First-principles data

When Zr3Ir2RhIn3 [P-62m, #189] is calculated with GGA-PBEsol, the average volume per atom is 18.4 Å^3/atom.
When K2NiF4-type Ba2ZrO4 is calculated with GGA-PBEsol, the average volume per atom is 16.6 Å^3/atom. As measured, it has a volume of 17.16 Å³/atom (diffraction).
We ran SevenNet-0 (machine-learned potential) on tetragonal SrHfO3 and found that its average volume per atom is 13.9 Å^3/atom.
We ran PET-OMat-S (machine-learned potential) on Mn2Pd3Au6 [C2/m, #12] and found that its average volume per atom is 16.6 Å^3/atom.